Computed values

Compound; Space group; Case; measured; Method; Remark; Result
OsSe2; Pa-3; -3.6% biaxial strain in the (001) plane; unstrained OsSe2 (Pa-3): volume = 17.52 Å³/atom (diffraction); MACE-MPA-0 (machine-learned potential); -; V/N 17.0 A^3/atom
AlScN2; P4/mmm, #123; -; -; optB86b-vdW; -; electron effective mass 0.23 m_e
Mn2YBaO5; P4/mmm, #123; magnetic moments reversed on every other (001) plane; -; LDA; doubtful: it includes the strain energy of another functional's geometry; total energy relative to the ferromagnetically initialized calculation -147.1 meV per Mn atom
GaInP2; P3m1, #156; +4.5% biaxial strain in (0001), no Poisson relaxation; -; PBE; -; "E(ε) − E(0) 41.95 meV per atom; average in-plane normal stress (+ tensile, − compressive) 5.783 GPa"